First-principles data

Task: estimate the r2SCAN meta-GGA result for cubic ScZrPt$_{2}$ in Fm$\bar{3}$m.
Answer: magnetization M 0.00 μ_B/atom

Q: What does DFT (PBE) give for NiCrF6 in R-3?
A: The magnetization M is 0.00 μ_B/atom.

Task: estimate the r2SCAN meta-GGA result for HfNiOsB in Pmma.
Answer: magnetization M 0.00 μ_B/atom

Experimentally, BiNbO4 (P-1) has an optical gap of 3.36 eV (at an unstated temperature, by diffuse reflectance, on a polycrystal).
Q: What does HSE06 hybrid DFT give for BiNbO4 in Pnc2?
A: The calculated E$_{g}$ (direct) is 4.33 eV.

Task: estimate the r2SCAN meta-GGA result for tetragonal BaAg$_{2}$Ge$_{2}$ in P4/nmm.
Answer: E$_{form}$ -0.28 eV atom⁻¹

Task: estimate the HSE06+D3 result for cubic perovskite TlMnCl$_{3}$.
Answer: magnetization M 0.00 μ_B/atom

Task: estimate the r2SCAN meta-GGA result for orthorhombic CsPt$_{3}$Pb in Cmcm.
Answer: magnetization M 0.00 μ_B/atom

Task: estimate the r2SCAN+rVV10 result for KInSe2 in R-3m.
Answer: mass of selenium liberated in step 1 relative to initial sample mass 12.7 %

Q: What does r2SCAN+rVV10 give for orthorhombic Li$_{2}$PbS$_{3}$ in Cmc2$_{1}$?
A: The mean atomic volume is 22.7 Å³ per atom.

Q: What does r2SCAN meta-GGA give for Ba2La2Cu4O9 in P4mm?
A: The energetic preference for ferromagnetism over the lowest-lying alternative ordering is -77 meV per magnetic atom.

Task: estimate the DFT (PBE) result for Cu3VSe4 in P-43m.
Answer: mean atomic volume 21.4 Å³ per atom

Task: estimate the r2SCAN+rVV10 result for RbLiHgCl4 in Ama2.
Answer: E$_{form}$ -1.62 eV atom⁻¹

Q: What does HSE06 hybrid DFT give for AgAsP3Br in P21?
A: The calculated E$_{g}$ (direct) is 1.19 eV.

Q: What does DFT (PBE) give for Cs2Ag3Se2Cl in R-3m?
A: The E$_{form}$ is -0.83 eV atom⁻¹.

Measurements on HgSO4 (Pmn21) find a volume of 12.59 Å³/atom (diffraction).
Q: What does DFT (PBE) give for orthorhombic HgSO$_{4}$ in Pmn2$_{1}$?
A: The mean atomic volume is 14.0 Å³ per atom.

Task: estimate the DFT (PBE) result for cubic NpRu$_{2}$ in Fd$\bar{3}$m.
Answer: highest magnetic moment on any atom 3.21 Bohr magnetons, magnetization 0.59 T, magnitude of the spin polarization at the Fermi level 36 % and energetic preference for ferromagnetism over the lowest-lying alternative ordering 35 meV per magnetic atom